Computed values

We ran r2SCAN on YCu3(OH)6Cl3 in P-3m1 and found that its calculated energy band gap is 1.6 eV.

When CsPt2AuSe4 in Cmmm is calculated with r²SCAN+rVV10, the calculated energy band gap is 0.3 eV.

We ran r2SCAN on Ba2ZrTcO6 in I4/mcm and found that its calculated energy band gap is 1.4 eV.

When Rb2CuInBr6 in Fm-3m is calculated with HSE06, the calculated energy band gap is 0.5 eV.

We ran r²SCANh on KCu3O4 in P4/mmm and found that its calculated energy band gap is 1.7 eV.

We ran r²SCAN+U on KNiAuF6 in I-4m2 and found that its calculated energy band gap is 0.9 eV.

We ran r²SCANh on HfGeO4 in I41/a and found that its calculated energy band gap is 6.0 eV.

Experimentally, Cs3Bi2Br9 (P-3m1) has an optical gap of 2.6 eV (trigonal layered perovskite derivative, powder, UV-vis diffuse reflectance). We ran r2SCAN on caesium bismuth bromide perovskite and found that its calculated energy band gap is 2.9 eV.

In experiments on CdS (P63mc), the band gap is 2.4 eV (bulk). When hexagonal cadmium monosulfide is calculated with DD-RSH-CAM with spin-orbit coupling, the calculated energy band gap is 2.8 eV.

We ran HSE06 on BNI in Aem2 and found that its calculated energy band gap is 1.4 eV.

We ran HSE06 on CsRbO2 in C2221 and found that its calculated energy band gap is 3.4 eV.

In experiments on BaTeO3 (P21/m), the optical gap is 3.8 eV (from a Tauc plot for direct transitions, at an unstated temperature, by diffuse reflectance, on a powder). When BaTeO3 (barium tellurite) in P21/m is calculated with r²SCAN+D3, the calculated energy band gap is 3.1 eV.

When Ba2EuMoO6 in Fm-3m is calculated with HSE06, the calculated energy band gap is 0.5 eV.

Experiment gives K2PdBr4 (P4/mmm) an optical gap of 1.82 eV (single crystal, 8 K, optical absorption). We ran HSE06 on K2PdBr4 in P4/mmm and found that its calculated energy band gap is 2.6 eV.

We ran DD-r²SCANH with spin-orbit coupling on CsNaCdO2 in C2/m and found that its calculated energy band gap is 3.6 eV.

We ran HSE06 on RbCoO2 in Pna21 and found that its calculated energy band gap is 3.2 eV.

We ran an optimally tuned hybrid with spin-orbit coupling on RbTaF6 (rubidium hexafluorotantalate(V)) in Fm-3m and found that its calculated energy band gap is 12.8 eV.

When Cs2RuO4Cl2 in R3m is calculated with r2SCAN, the calculated energy band gap is 0.9 eV.

When Au3TaSe4 in P-43m is calculated with r²SCAN+rVV10, the calculated energy band gap is 0.7 eV.

We ran HSE06 on KAgBi2S4 in Cmc21 and found that its calculated energy band gap is 1.6 eV.

We ran HSE06 on YAlSiSe in P3m1 and found that its calculated energy band gap is 0.7 eV.

When HfBr4 (hafnium(IV) bromide) in P2/c is calculated with HSEsol, the calculated energy band gap is 4.4 eV.

We ran r²SCANh on CuBe2GaSe4 in I-42m and found that its calculated energy band gap is 2.7 eV.

When Bi3O3SF in P4/nmm is calculated with HSE06, the calculated energy band gap is 1.9 eV.